DFT results

Compound, Symmetry, System, Functional, Result, expt.
PuNi2Si2, I4/mmm, -, MACE-MPA-0 (machine-learned potential), ΔEf -0.7 eV atom⁻¹, -
cubic NbSrSe₃, "Pm-3m, no. 221", -, MACE-MPA-0 (machine-learned potential), longitudinal wave speed cL in a polycrystal 4.299 km s⁻¹; transverse sound velocity vt of the polycrystalline aggregate 1.989 km s⁻¹; Debye temperature (elastic) 224.5 K, -
Na2CrO4, R-3, +0.5% biaxial strain in the (0001) plane, DFT-PBEsol, lowest zone-centre optic mode frequency (negative when imaginary) 22.78 1/cm; average electronic part of the relative permittivity 2.633; orientationally averaged refractive index in the long-wavelength limit 1.623; ne − no 0.002, "unstrained Na2CrO4 (Cmcm): refractive index = 1.765 (powder, at 589 nm, least principal value, grain immersion in white light)"
Ba2SnAs2, Immm, -, MACE-MPA-0 (machine-learned potential), lowest zone-centre optic mode frequency (negative when imaginary) 54.62 1/cm, -